Simulation summary

Al1 Fe2 Si1 (space group Fm3̄m, no. 225) | DFT (LDA) | atomic volume: 10 Å³ per atom
Cu3 Sc1 Se3 (space group R3̄, no. 148) | PET-OMat-S+D3(BJ) (machine-learned potential) | atomic volume: 18 Å³ per atom
magnesium metastannate (space group R32, no. 155), uniaxially strained by -1.2% along [112̄0] | PET-OMat-S (machine-learned potential) | atomic volume: 12 Å³ per atom
C1 O4 Si1 (space group F4̄3m, no. 216) | DFT (r2SCAN) | atomic volume: 13 Å³ per atom
In1 Li2 Pd1 (space group F4̄3m, no. 216) | DFT (r2SCAN) | atomic volume: 16 Å³ per atom
Al1 Au2 Mg1 (space group P6₃/mmc, no. 194), uniaxially strained by -1% along [0001] | MACE-MPA-0 (machine-learned potential) | atomic volume: 18 Å³ per atom
LaYAl2O6 (space group R32), +0.5% uniaxial strain along [0001] | DFT-PBE | atomic volume: 11 Å³ per atom
C1 N1 Ti2 (space group C2/m, no. 12) | PET-OMat-S (machine-learned potential) | atomic volume: 10 Å³ per atom
Al4 Ta1 Ti1 (space group Amm2, no. 38) | PET-OMAD-S (machine-learned potential) | atomic volume: 16 Å³ per atom
Ge1 S3 Se5 Sn3 (space group P3m1, no. 156) | rev-vdW-DF2 | atomic volume: 24 Å³ per atom
Ba2 In1 Se5 Y1 (space group Cmc2₁, no. 36), +4.5% (001) biaxial strain | DFT-PBEsol | atomic volume: 30 Å³ per atom [experiment: unstrained Ba2 In1 Se5 Y1 (Cmc21): volume 29.37 Å³/atom (153 K, diffraction)]
Li4TaBiNb2O12 (space group R3), +1.5% uniaxial strain along [0001] | DFT-PBEsol | atomic volume: 11 Å³ per atom
HZO (space group P4̄m2, no. 115) | SevenNet-l3i5 (machine-learned potential) | atomic volume: 12 Å³ per atom
Al1 In1 O3 (space group R32, no. 155), +1% (0001) biaxial strain | DFT-PBEsol | atomic volume: 11 Å³ per atom
Nb1 Se2 Te2 Y1 (space group P6̄m2, no. 187), 6 GPa | r²SCAN+D3(BJ) | atomic volume: 24 Å³ per atom
Al3 As2 P1 (space group Imm2, no. 44) | DFT-PBE | atomic volume: 23 Å³ per atom
NaTl-type lithium aluminide, 2.5 GPa | PET-OMat-S (machine-learned potential) | atomic volume: 15 Å³ per atom
GeSi4C5 (space group Cm) | DFT-PBE | atomic volume: 11 Å³ per atom
SnGeO4 (space group Pmn21) | DFT-PBE | atomic volume: 11 Å³ per atom
LaBiAl2O6 (space group P4/mmm) | SevenNet-0 (machine-learned potential) | atomic volume: 11 Å³ per atom
Mo1 N1 Ti1 (space group Fdd2, no. 43) | DFT-PBE | atomic volume: 12 Å³ per atom
Au3 Cu1 Sn4 (space group P2/m, no. 10) | PET-OMat-S (machine-learned potential) | atomic volume: 23 Å³ per atom
K2 O6 Sb1 Ta1 (space group Fm3̄m, no. 225), 9 GPa | SevenNet-0+D3(BJ) (machine-learned potential) | atomic volume: 12 Å³ per atom
rock-salt gallium nitride | DFT (LDA) | atomic volume: 9 Å³ per atom [experiment: GaN (P63mc): volume 11.52 Å³/atom (diffraction)]